Simulation summary

compound, space group, case, functional, remark, resistivity ρ at 300 K [μΩ·cm], experiment
Nb2VZn, P4/mmm, -, r2SCAN, -, 41.1, -
CaY2SnC, P4/mmm, -, r2SCAN, doubtful, 44.4, -
HfNi2Cu, I-4m2, -, PBEsol, -, 7.2, -
BaMgCu2, R3m, -, PBEsol, -, 24.1, -
AlCu3, P4/mmm, -, r2SCAN, -, 4.1, -
PdTeSe, Pmn2_1, -, PBEsol, -, 58.2, -
CuPt2Zn, I-4m2, -, PBEsol, -, 14.2, -
TiTaMoRu, P4mm, -, PBEsol, -, 12.3, -
TiNbCu, P4/nmm, -, PBEsol, -, 23.9, -
Ba2ZnSi, Amm2, -, PBEsol, doubtful, 238.7, -
TiMoC, Pmn2_1, -, PBEsol, doubtful, 40.1, -
Hf2Ge, I4/mcm, [100] axis strained uniaxially by +4.5%, PBEsol, -, 25.9, "unstrained Hf2Ge (I4/mcm): resistivity 40 μΩ cm (polycrystal, 293 K, four-probe)"
Lu3Ag2Al, P-3m1, fixed Y3Ag2Al cell, PBEsol, -, 46.6, -
Sc2SbTe, R-3m, -, PBEsol, -, 23.7, -
ScAgGaSn, Pmmm, -, PBEsol, -, 14.5, -
AgCuAl6, P4/mmm, -, r2SCAN, -, 6.1, -
Ta5Nb3, P4/mmm, -, r2SCAN, -, 18.3, -
NbW3, Immm, -, PBEsol, -, 3.8, -
ZrAgZn2, F-43m, -, r2SCAN, -, 25.5, -
SiWCN, P3m1, -, PBEsol, doubtful, 82.7, -
TaNbMo2P4, Amm2, -, PBEsol, -, 17.9, -
WN, Cm, -, PBEsol, -, 24.2, -
NbIn, P2_1/m, -, PBEsol, -, 24.7, -
CaPtGa6, P4/mmm, -, r2SCAN, -, 18.8, -
ZnNiSb2, P-3m1, fixed AuNiSb2 cell, r2SCAN, -, 23.0, -
WP, I4_1md, -, r2SCAN, -, 27.2, "WP (orthorhombic MnP-type (B31), Pnma): resistivity 40 μΩ cm (single crystal, 295 K, four-probe resistivity)"
V4AuCuC2, P-6m2, -, r2SCAN, -, 35.3, -
IrCu3, Pm-3m, -, r2SCAN, -, 10.6, -
Ta2NbIr, Ama2, -, PBEsol, -, 29.3, -
W4Ti2C3Si3, P3m1, -, r2SCAN, -, 103.7, -
Ta2Pd, I4/mcm, -, r2SCAN, -, 67.7, -
BaCu3, R-3m, -, r2SCAN, -, 21.0, -